First-principles data

| crystal | symmetry | system | functional | remark | result | observed |
|---|---|---|---|---|---|---|
| chalcopyrite CuGaTe2 | I-42d | neutral Te interstitial, 32-atom cell | RPBE | - | calculated largest eigenvalue gap in the neighborhood of the Fermi level 0.461 eV; calculated gap between the highest occupied and lowest unoccupied levels 0.461 eV | undoped CuGaTe2 (chalcopyrite, I-42d): band gap = 1.24 eV (direct) |
| SnSiO₄ | P4̄2₁m | neutral O vacancy (next to 2 Si and 1 Sn), 24-atom cell | DFT (PBE) | - | calculated largest eigenvalue gap in the neighborhood of the Fermi level 1.704 eV; calculated gap between the highest occupied and lowest unoccupied levels 1.704 eV | - |
| MgLiN | Pnma | neutral Li vacancy, 24-atom cell | DFT (LDA) | doubtful: the moment doesn't fit the electron count, so bands are partly filled on this k-mesh | calculated largest eigenvalue gap in the neighborhood of the Fermi level 2.290 eV; calculated gap between the highest occupied and lowest unoccupied levels 0.000 eV | undoped MgLiN (alloy, Fm-3m): band gap = 3.3 eV |
| Ge₃N₄ | I4̄3d | neutral N interstitial, 28-atom cell | PBE0 | doubtful | calculated largest eigenvalue gap in the neighborhood of the Fermi level 2.405 eV | - |
| Ga₂InN₃ | P3m1 | - | B3LYP | - | calculated largest eigenvalue gap in the neighborhood of the Fermi level 1.755 eV; calculated gap between the highest occupied and lowest unoccupied levels 1.755 eV | - |
| Cd₄S₃Se | P3m1 | substitutional P on the Se site, 11.1% P | DFT (PBEsol) | - | calculated largest eigenvalue gap in the neighborhood of the Fermi level 0.608 eV; calculated gap between the highest occupied and lowest unoccupied levels 0.000 eV | - |
| In₂AlScO₆ | R3 | - | hybrid DFT (HSE06) | - | calculated largest eigenvalue gap in the neighborhood of the Fermi level 4.356 eV; calculated gap between the highest occupied and lowest unoccupied levels 4.356 eV | - |
| Ga₃AlB₂P₆ | Pm | substitutional C on the P site (site 6 of 6), 16.7% C | LAK | - | calculated largest eigenvalue gap in the neighborhood of the Fermi level 0.268 eV; calculated gap between the highest occupied and lowest unoccupied levels 0.000 eV | - |